When rhombohedral Sb2Se3 is calculated with LDA, the volume is 25 Å³/atom. Experiment gives Sb2Se3 (Pnma) a volume of 26.92 Å³/atom (diffraction).
We ran RPBE on galena (PbS) in Fm-3m and found that its volume is 28 Å³/atom. Experimentally, it has a volume of 25.91 Å³/atom (150 K, diffraction).